According to PBE, LiCrSSe(11$\bar{2}$0) surface (R3m, No. 160) (7.2 Å film) has a mean distance to the nearest neighbour of 2.370 Å, a distance between the film's outermost nuclei of 5.768 Å and a shortest distance between two atoms of 2.281 Å.
At the PBE level, a two-dimensional structure of MnPtS$_4$ shows an electron affinity of 5.5 eV.
At the MACE-MPA-0 (machine-learned potential) level, Si$_2$CGe(11$\bar{2}$0) surface (R3m, No. 160) (8.4 Å film) shows a surface energy of 0.7 J/m2.
At the PBEsol level, ordered Sn$_{0.5}$Si$_{0.5}$SSe (P1, No. 1) shows a density of 3.859 g/cm³, a mean distance to the nearest neighbour of 2.232 Å, a lattice constant a of 6.201 Å, a lattice constant b of 6.299 Å, a lattice constant c of 8.205 Å and a mean distance from Si to its 4 nearest neighbours of 2.206 Å.
According to PBEsol, a neutral antimony-on-sodium antisite defect in cubic Na$_3$SbSe$_4$ (I$\bar{4}$3m, No. 217) (32-atom cell) has a calculated widest gap near the Fermi level of 0.332 eV and a calculated gap between filled and empty levels of 0.000 eV.
At the r2SCAN level, anti-Ruddlesden–Popper Ca$_4$Bi$_2$O(100) surface (4.7 Å film) shows an electron affinity of 2.5 eV.
At the r2SCAN+D3(BJ)-ATM level, thenardite (Na$_2$SO$_4$) (remark: doubtful: it includes the strain energy of another functional's geometry) shows a formation energy of -2.0 eV/atom. Measurements on it find a formation enthalpy of -330.9 kcal/mol (orthorhombic).
At the AM05 level, the (11-20) surface of Al4PAs2Sb (R3m) (4.1 Å film) shows an ionization energy of 5.4 eV.
According to MACE-MPA-0 (machine-learned potential), a neutral Ga vacancy (site 1 of 8) in Ga8TeSe7 (P3m1) (48-atom cell, from the pure elements) (remark: doubtful: it includes the strain energy of another functional's geometry) has a formation energy of 2.1 eV.
According to PBEsol, a neutral hydrogen interstitial in fcc Ti (27-atom cell) has a largest shift of a host atom of 0.033 Å.
According to PBEsol, titanium replacing tantalum (site 2 of 2) in ordered Na$_{0.5}$Li$_{0.5}$TaO$_3$ (R3, No. 146) (1 in 8) (remark: doubtful) has a net spin moment of the cell of 1 μB.
According to r2SCAN, a neutral vacancy on the germanium sublattice (site 1 of 2) in Pt$_2$Ge (P31m, No. 157) (27-atom cell, Ge-rich) (remark: doubtful: it includes the strain energy of another functional's geometry) has a formation energy of 2.2 eV.
At the PET-OMat-S (machine-learned potential) level, LaSc$_7$ (P$\bar{6}$m2, No. 187) shows a formation energy of 0.0 eV/atom.
According to LDA, a two-dimensional structure of orthorhombic GeS (2 layers) has an electron affinity of 3.7 eV. When GeS (Pnma) is measured, the electron affinity is 4.11 eV (photoemission ionisation energy minus band gap).
At the PBEsol level, RbAuIBr$_2$ (P$\bar{1}$, No. 2) shows a formation energy of -0.9 eV/atom.
According to rev-vdW-DF2, a neutral Cu interstitial in MoTaS4 (P-6m2) (24-atom cell, from the pure elements) has a formation energy of -0.1 eV.
According to HSE06, the (001) surface of α-cristobalite-like CO2 (P41212) (9.9 Å film) has a calculated smallest direct gap of 7.814 eV.
According to LDA, the (110) surface of gamma-TiAl (P4/mmm) (8.0 Å film) has a density of states within about 0.2 eV of the Fermi level of 1.100 states/eV per atom.
According to BLYP, Fe$_2$CoPd (P4/mmm, No. 123) has a calculated band gap of 0.0 eV.
According to PBE+D3, beta-Sn$_3$N$_4$(0001) surface (6.9 Å film) (remark: doubtful: it includes the strain energy of another functional's geometry) has a surface energy of 1.7 J/m2.
At the PBE level, CoNiSi$_2$(001) surface (P2$_1$, No. 4) (13.3 Å film) (remark: doubtful: it includes the strain energy of another functional's geometry) shows a surface energy of 1.2 J/m2.
According to r2SCAN, a neutral vacancy on the tungsten sublattice (site 2 of 2) in Ru$_2$WN$_3$ (P3m1, No. 156) (48-atom cell) has a density of states within about 0.4 eV of the Fermi level of 0.549 states/eV per atom.
According to vdW-DF2, epsilon-FeSi-type NiSi has a density of states within about 0.2 eV of the Fermi level of 0.322 states/eV per atom.
According to PBE, a neutral vacancy on the zinc sublattice in ordered Cd$_{0.75}$Zn$_{0.25}$S$_{0.5}$Se$_{0.5}$ (P1, No. 1) (32-atom cell, from the pure elements) has a formation energy of 3.5 eV.